Calculated properties

| Formula | Symmetry | Case | Theory | Remark | Result | observed |
|---|---|---|---|---|---|---|
| YAu | Cmcm | - | DFT-r2SCAN | without LO-TO splitting | maximum zone-center phonon frequency (no LO-TO splitting) 156 cm^-1 | - |
| CoPt3 | I4/mmm | - | DFT (LDA) | - | average DOS within approximately ±0.2 eV of the Fermi level 1.374 states/eV per atom; Fermi-surface average of vF 3.021 10⁵ m/s; near-EF spin polarization -22.52 %; maximum atom-resolved spin moment 1.861 μB | CoPt3 (Pm-3m): ordered moment = 1.64 μB (for Co, polarized neutron diffraction) |
| LiO | P-62m | +1% uniaxial strain along [1-100] | DFT-HSE06 | - | theoretical bandgap 4.1 eV | unstrained LiO (P63/mmc): optical gap = 3.0 eV (powder, 295 K, UV/Vis diffuse reflectance) |
| SnSi2O6 | Ima2 | - | DFT-HSE06 | doubtful: it includes the strain energy of another functional's geometry | enthalpy of mixing ΔH_mix from the Ibam end members SiO2 and SnO2 35.84 meV/atom | - |
| zinc-blende NiN | - | - | PBEsol+DMFT | - | largest paramagnetic-state d-shell local moment at long times 0.144 μB; max. d-shell μ_inst 1.277 μB; quasiparticle mass enhancement factor m*/mb 1.287 | - |
| WPtRh | P4/nmm | - | GAM | - | average DOS within approximately ±0.2 eV of the Fermi level 1.280 states/eV per atom | - |
| HgIn4P4Se | R3m | - | MACE-MPA-0 (machine-learned potential) | - | frequency of the lowest Γ-point optical mode (negative values denote imaginary frequencies) 21.62 cm^-1 | - |
| TiNi3Pt | Cm | - | DFT-r2SCAN | - | mean separation ⟨d⟩ between nickel and its 12 closest neighbors 2.588 angstrom; mean separation ⟨d⟩ between platinum and its 12 closest neighbors 2.607 angstrom | - |
| Zr3PdAl3Si2 | P-62m | - | HSE12s+SOC | - | theoretical bandgap 0.0 eV | - |
| Ag2Al3 | I4/mmm | on the lattice of Ru2Al3 | optB88-vdW | - | theoretical bandgap 0.0 eV | - |
| CrMoCo8 | P4/m | - | BEEF-vdW | doubtful | average DOS within approximately ±0.2 eV of the Fermi level 1.401 states/eV per atom; near-EF spin polarization -44.20 %; maximum atom-resolved spin moment 1.546 μB | - |
| CuGaC4N4 | P-43m | - | HSE06+BSE | - | electron–hole binding energy of the lowest direct excitonic state 1.721 eV; lowest optically allowed excitonic transition energy 3.150 eV; refractive index n at 589 nm with electron-hole interaction 1.890 | - |